Calculated properties

With DFT-HSE06, we obtain for PbSiO4 [P2221] a calculated minimum direct band gap of 3.039 eV.
Calculations on cubic CaF₂ (calcium fluoride) [Fm-3m] (uniaxial strain ε = -2.25% along [111]) with DFT (LDA) yield an average volume per atom of 12.4 Å³ per atom. When unstrained CaF2 (Fm-3m) is measured, the volume is 13.59 Å³/atom (diffraction).
Calculations on Bi2OSe2 [Cmc21] with vdW-DF2 yield an electron effective mass m* of 0.32 mₑ.
Calculations on cubic MnAuPt₆ [Fm-3m] with SCAN (remark: not the ground state) yield a formation energy per atom of -0.23 eV per atom.